DFT results

Crystal; Symmetry; Case; experimental value; Theory; Remark; Result
CuAu-ordered Ga0.5Al0.5As; -; biaxially strained by -1.5% in the (001) plane; -; DFT (LDA); -; mean atomic volume 22 Å^3/atom
Ge2SSe; P21/c; -; -; DFT-PBEsol; -; hole effective mass (harmonic mean over directions) 1.100 m₀
2H-MoTe2; P63/mmc, hexagonal; under uniaxial strain of +0.5% in the [11-20] direction; unstrained MoTe2 (P63/mmc): band gap = 0.94 eV (room-temperature photoluminescence); r2SCAN+rVV10; -; calculated band gap E_g 0.9 eV
TaPtSe4; P2/m, monoclinic; -; -; rev-vdW-DF2; -; mean atomic volume 23 Å^3/atom
cubic BaZrO3; Pm-3m; started as P4mm; -; SevenNet-l3i5 (machine-learned potential); -; structural energy difference relative to the P63/mmc form -53.62 meV atom⁻¹
ordered Sn0.5Si0.5O2; C2221, orthorhombic; -; -; revPBE+D3(BJ); -; calculated lowest direct band-gap energy E_dir 3.139 eV
InScZnO4; R3m, rhombohedral; under uniaxial strain of +1% in the [11-20] direction; -; DFT-PBEsol; -; electron band mass 0.26 m₀
NaAg3I4; P-43m, cubic; (001) in-plane biaxial strain of +1.5%, no out-of-plane cell relaxation; -; GFN1-xTB (tight binding); -; "hole effective mass (harmonic mean over directions) 0.773 m₀; energy relative to the unstrained structure 3.549 meV atom⁻¹; mean in-plane stress (negative in compression) 0.982 GPa"
ordered TaAs1.5P0.5; Cm, monoclinic; under uniaxial strain of -1% in the [001] direction; -; PET-OMat-S (machine-learned potential); -; "energy relative to the unstrained structure 0.926 meV atom⁻¹; uniaxial tensile stress (negative in compression) -1.749 GPa"
Mn3SnC; Pm-3m, cubic; -; saturation moment per atom = 0.234 μB (cubic antiperovskite, powder, 5 K, SQUID magnetization); DFT-r2SCAN; -; magnetic moment per atom 2.2 Bohr magnetons per atom
zincblende BP; -; -; melting point = 2530 °C, or 2803 K; DFT-r2SCAN; -; melting point 2501 K
PrSmO3; P2/m, monoclinic; -; -; DFT-PBEsol; -; "length of lattice vector a 5.809 angstrom; length of lattice vector b 3.779 angstrom; cell length c 6.490 angstrom; ρ 7.910 g/cm3; mean nearest-neighbor separation 2.311 angstrom; conventional-cell β 90.32 degrees"
Co2AsI; -; two-dimensional structure; -; rSCAN; -; calculated band gap E_g 0.0 eV
SnP; I4mm, tetragonal; -; -; DFT-PBEsol; -; "N(E) within ~0.2 eV of E_F 0.259 states/eV per atom; average Fermi velocity 13.13 10⁵ m/s"
Hf3MoN2; Amm2, orthorhombic; -; -; DFT-r2SCAN; -; N(E) within ~0.2 eV of E_F 0.437 states/eV per atom
WSnSe4; P-6m2, hexagonal; at the lattice parameters of WSnS4; -; DFT-r2SCAN; -; N(E) within ~0.2 eV of E_F 0.308 states/eV per atom
arsenopyrite FeAsS; -; biaxially strained by -1% in the (100) plane; unstrained FeAsS (P21/c): volume = 14.62 Å³/atom (diffraction); DFT (LDA); -; mean atomic volume 13 Å^3/atom
heazlewoodite-type Ni3Se2; -; biaxially strained by -0.5% in the (0001) plane; -; CHGNet 0.3.0 (machine-learned potential); -; frequency of the lowest Γ-point optical mode (negative values denote imaginary frequencies) 101.7 cm⁻¹
ZB GaAs; -; -; volume = 22.59 Å³/atom (diffraction); vdW-DF-cx; -; mean atomic volume 24 Å^3/atom
Sr2BiNbO6; P4/mmm; -; -; DFT-PBE; -; mean atomic volume 16 Å^3/atom
Y2BiO2; I4/mmm, tetragonal; (001) in-plane biaxial strain of +1.5%, no out-of-plane cell relaxation; -; DFT-PBEsol; doubtful; N(E) within ~0.2 eV of E_F 0.123 states/eV per atom
willemite-II Si3N4; -; -; -; GFN1-xTB (tight binding); doubtful; hole effective mass (harmonic mean over directions) 2.416 m₀
MoO2Br2; -; two-dimensional structure, biaxially strained in plane by -0.5%; -; DFT-PBEsol; -; VBM depth below vacuum 6.9 eV
LaEuP2O8; I-4m2; -; -; DFT-PBEsol; -; mean atomic volume 13 Å^3/atom